- dinickel germanide [P4/nmm]: GGA-PBEsol mean atomic volume 12.0 Å3/atom
- AgPd<sub>6</sub>Hf [Cmmm], P4/mmm-ordered: GGA-PBEsol (remark: doubtful: it relaxed to a cell whose proportions differ from the given one's by over 8%) mean atomic volume 15.3 Å3/atom
- cubic perovskite URbO<sub>3</sub>: GGA-PBEsol mean atomic volume 16.0 Å3/atom; vs experiment: volume = 16.15 Å³/atom (diffraction)
- CoRh<sub>5</sub> [P-3m1], biaxially strained by +1% in the (0001) plane: MACE-MPA-0 (machine-learned potential) mean atomic volume 14.0 Å3/atom
- B<sub>2</sub>PAs [I-42d]: PBEsol+D3(BJ) mean atomic volume 12.3 Å3/atom
- LaHfP2 [R-3m]: PET-MAD-S 1.6 (machine-learned potential) mean atomic volume 22.0 Å3/atom
- Sr4AuZn3 [Pmm2], -1% biaxial strain in the (001) plane: HSE06 hybrid DFT mean atomic volume 31.7 Å3/atom
- Ga<sub>2</sub>Sn<sub>5</sub>ZrO<sub>2</sub> [Amm2]: r2SCAN+D3(BJ)-ATM mean atomic volume 20.3 Å3/atom
- Pb<sub>7</sub>S<sub>5</sub>SeTe [R3m]: GGA-PBEsol mean atomic volume 27.1 Å3/atom
- TiSnTaS6 [P3m1], +0.5% uniaxial strain along [11-20]: optB88-vdW mean atomic volume 20.9 Å3/atom
- LuGaO<sub>3</sub> [Cmcm]: GGA-PBEsol mean atomic volume 10.4 Å3/atom
- LiMnO4 [Cmcm]: HSE06 hybrid DFT mean atomic volume 12.5 Å3/atom; vs experiment: volume = 12.27 Å³/atom (diffraction)
- Ga<sub>2</sub>PtSrSi [I4mm], 10 GPa: SevenNet-l3i5 (machine-learned potential) mean atomic volume 18.1 Å3/atom
- Ga6N2P3As [P3m1]: r2SCAN meta-GGA mean atomic volume 17.6 Å3/atom
- sulphur [C2/m], 4 GPa: rev-vdW-DF2 mean atomic volume 19.8 Å3/atom; vs experiment: S (Fddd) at ambient pressure: volume = 25.76 Å³/atom (298 K, diffraction)
- AmO2 [Fm-3m], +2.25% biaxial strain in the (001) plane: HSE06 hybrid DFT mean atomic volume 13.2 Å3/atom; vs experiment: unstrained AmO2 (Fm-3m): volume = 12.95 Å³/atom (diffraction)
- CClF3 [Cmc21], at 2 GPa: DFT-LDA mean atomic volume 11.7 Å3/atom
- NiPtCo<sub>4</sub> [Pmm2]: GGA-PBEsol mean atomic volume 11.3 Å3/atom
- Si4Ge3Sn [Amm2], at 1 GPa: PET-MAD-S 1.6 (machine-learned potential) mean atomic volume 22.5 Å3/atom
- Sn<sub>5</sub>AuIr<sub>4</sub> [P4/mmm]: GGA-PBEsol mean atomic volume 18.1 Å3/atom
- C<sub>34</sub>H<sub>44</sub> [P-1], 1 GPa: rVV10 (remark: doubtful: the cell isn't fully relaxed) mean atomic volume 7.7 Å3/atom; vs experiment: C34H44 (P-1) at ambient pressure: volume = 8.63 Å³/atom (223 K, diffraction)
- Cu<sub>5</sub>AgNi [R3m]: HSE06 hybrid DFT mean atomic volume 12.7 Å3/atom
- LaSrF<sub>5</sub> [C2/c]: GGA-PBEsol mean atomic volume 14.8 Å3/atom
- K<sub>2</sub>SI<sub>3</sub>Br<sub>3</sub> [Fmm2]: r2SCAN meta-GGA mean atomic volume 35.2 Å3/atom
- PdLaLi [P-62m]: r2SCAN meta-GGA mean atomic volume 22.5 Å3/atom
- SnPd [Pnma], uniaxially strained by +1.6% along [010]: GGA-PBEsol mean atomic volume 19.0 Å3/atom; vs experiment: unstrained SnPd (Pnma): volume = 18.74 Å³/atom (diffraction)
- C<sub>8</sub>H<sub>7</sub>BrO<sub>2</sub> [P-1]: rVV10 (remark: doubtful: the cell isn't fully relaxed) mean atomic volume 10.4 Å3/atom; vs experiment: volume = 10.70 Å³/atom (173 K, diffraction)
- CsCl-type strontium monotelluride, 3 GPa: r2SCAN meta-GGA mean atomic volume 31.8 Å3/atom
- Ba<sub>9</sub>Ge<sub>4</sub>O [I4/m], uniaxially strained by +1.5% along [001]: r2SCAN meta-GGA mean atomic volume 36.4 Å3/atom
- Hf2O [P-3m1]: WC mean atomic volume 15.1 Å3/atom
- C<sub>6</sub>H<sub>12</sub> [P2<sub>1</sub>/c], 2 GPa: r2SCAN+D3(BJ) mean atomic volume 6.5 Å3/atom; vs experiment: C6H12 (P21/c) at ambient pressure: volume = 8.02 Å³/atom (110 K, diffraction)
- SnGeSi<sub>2</sub>O<sub>8</sub> [P3]: PET-OMAD-S (machine-learned potential) mean atomic volume 17.9 Å3/atom